First-principles data

According to r2SCAN, Cu₂CdGeSe₂Te₂ (Fmm2) (-0.8% [100] uniaxial strain) has a volume of 25.8 Å³ per atom.

According to PBEsol, VTi₂Si₃C₆ (P3m1) (under 6 GPa) has a volume of 11.0 Å³ per atom.

At the HSE06 level, In₅Ga₃P₄As₄ (Cm) (biaxially strained by +0.5% in the (010) plane) shows a volume of 25.1 Å³ per atom.

In experiments on C9H5N (P-1) at ambient pressure, the volume is 11.57 Å³/atom (173 K, diffraction). According to HSE06+D3(BJ), C9H5N (P-1) (at 1 GPa) has a volume of 10.2 Å³ per atom.

At the PBEsol level, Sc₂O (P-3m1) shows a volume of 15.2 Å³ per atom.

At the EAM (force field) level, CoNi₄Cu₃ (P2/m) (biaxially strained by +1% in the (001) plane) shows a volume of 11.5 Å³ per atom.

At the PBEsol level, CrPt5 (Pm) (-1.2% uniaxial strain along [010]) shows a volume of 14.6 Å³ per atom.

According to r²SCAN+D3(BJ), Ga₄Te₂SeS (Pm) (+2% [010] uniaxial strain) has a volume of 27.0 Å³ per atom.

At the MACE-MPA-0 (machine-learned potential) level, Sc₈Te₃Se (Amm2) shows a volume of 22.0 Å³ per atom.

At the r²SCAN+D3(BJ) level, Ta₆Te₃S (Amm2) (under 2 GPa) shows a volume of 20.7 Å³ per atom.

According to MACE-MPA-0 (machine-learned potential), LaRhSi₂ (Cmcm) (-1% [010] uniaxial strain) has a volume of 19.5 Å³ per atom.

As measured, K2GeF6 (P-3m1) has a volume of 14.13 Å³/atom (diffraction). At the SevenNet-l3i5 (machine-learned potential) level, cubic potassium hexafluorogermanate shows a volume of 16.3 Å³ per atom.

At the PBEsol level, PtCo3Ni (R3m) (-1.5% uniaxial strain along [010]) shows a volume of 11.6 Å³ per atom.

According to HSE06, Fe7Pd9 (I4/mmm) (remark: not the ground state) has a volume of 14.7 Å³ per atom.

According to r2SCAN, Hf₂ZrTiSi₄ (Pm) has a volume of 16.6 Å³ per atom.

In experiments on unstrained CdP2 (Pna21), the volume is 23.07 Å³/atom (diffraction). At the HSE06 level, alpha-cadmium diphosphide (biaxially strained by +2% in the (100) plane) shows a volume of 24.0 Å³ per atom.